Calculated properties

Compound & Symmetry & Case & Functional & Cell volume per atom [Å³/atom] & measured \\
\hline
HfGeO$_4$ & I4$_1$/a, No. 88 & - & AM05 & 10.3 & volume 10.34 Å³/atom (diffraction) \\
CaIr3B & Pm-3m & - & DFT-r2SCAN & 14.6 & - \\
In$_3$GaSeS$_3$ & Pm, No. 6 & - & HISS+SOC & 25.2 & - \\
CdTi2O5 & Cmcm & - & DFT-HSE06 & 14.6 & - \\
L12 PdCu$_3$ & Pm-3m, No. 221 & P = 3 GPa & SCAN & 12.1 & PdCu3 (Pm-3m) at ambient pressure: volume 12.56 Å³/atom (diffraction) \\
BaMgPd$_2$Zn$_2$ & P-3m1, No. 164 & +1% biaxial strain parallel to (11-20) & DFT-HSE06 & 22.2 & - \\
TaMo2 & Cmcm & - & PET-OMAD-S (machine-learned potential) & 16.0 & - \\
Ba4GeP & P4/mmm & - & r2SCAN+SOC & 40.3 & - \\
SrLa$_2$Hg$_3$ & P4/mmm, No. 123 & - & r2SCAN+D3(BJ) & 29.6 & - \\
anti-ReO3 Cu$_3$N & - & +0.75% biaxial strain parallel to (001) & DFT-PBEsol & 13.5 & unstrained Cu3N (Pm-3m): volume 13.87 Å³/atom (diffraction) \\
MgGeO$_3$ & P2$_1$/m, No. 11 & - & HSE06+D3 & 12.1 & MgGeO3 (C2/c): volume 10.88 Å³/atom (293 K, diffraction) \\
KNbO3 & Amm2 & - & DFT-r2SCAN & 13.0 & volume 12.94 Å³/atom (diffraction) \\
Zn2NiSi & P63/mmc & - & MACE-MPA-0 (machine-learned potential) & 13.6 & - \\
L12 Ni$_3$Sn & - & - & DFT-HSE06 & 12.5 & volume 13.03 Å³/atom (diffraction) \\
Na$_2$HgSe$_2$ & I4/mmm, No. 139 & -1.6% biaxial strain parallel to (001) & DFT-PBEsol & 28.3 & - \\
KPbSb & P6$_3$mc, No. 186 & - & LAK & 40.5 & - \\
PtSBr$_2$ & P2$_1$/m, No. 11 & +2% biaxial strain parallel to (100) & DFT (LDA) & 22.8 & - \\
BaRh$_2$Sn & R-3m, No. 166 & -1.5% uniaxial deformation along [0001] & DFT-PBEsol & 24.3 & - \\
Sc$_3$Pd$_2$Ni & P4/mmm, No. 123 & - & DFT (LDA) & 16.2 & - \\
In$_3$BP$_3$As & R3m, No. 160 & - & GFN1-xTB (tight binding) & 23.2 & - \\
TaPO$_5$ & P4/nmm, No. 129 & - & SevenNet-0 (machine-learned potential) & 12.3 & TaPO5 (P21/c): volume 14.08 Å³/atom (diffraction) \\
HfZrAl$_4$ & F-43m, No. 216 & - & SCAN & 17.2 & - \\
Hf$_2$FeCoAl$_8$ & I4/mmm, No. 139 & - & MS0 & 15.2 & - \\
Ca$_2$RuN$_2$ & I4/mmm, No. 139 & - & DFT-PBEsol & 15.4 & - \\
CaLa2TiO6 & R-3 & - & DFT-HSE06 & 13.6 & - \\
MgCdSn$_2$P$_4$ & I-4, No. 82 & - & DFT-PBEsol & 24.9 & - \\
Fr2K3Cl5 & C2/m & - & DFT-PBEsol & 36.0 & - \\
K$_3$CuO$_2$ & Ibam, No. 72 & - & DFT-HSE06 & 20.3 & - \\
SrZn$_2$InGa & I4mm, No. 107 & - & DFT-PBEsol & 21.5 & - \\
Mn$_2$Rh$_2$BiSb & P-4m2, No. 115 & - & HSE03 & 19.9 & - \\
Mg$_3$BN$_3$ & P6$_3$/mmc, No. 194 & +3% uniaxial deformation along [1-100] & DFT-PBEsol & 12.5 & unstrained Mg3BN3 (P63/mmc): volume 12.46 Å³/atom (diffraction) \\
TlI & Fm-3m, No. 225 & - & PET-MAD-S 1.6 (machine-learned potential) & 43.6 & TlI (Pm-3m): volume 36.99 Å³/atom (diffraction) \\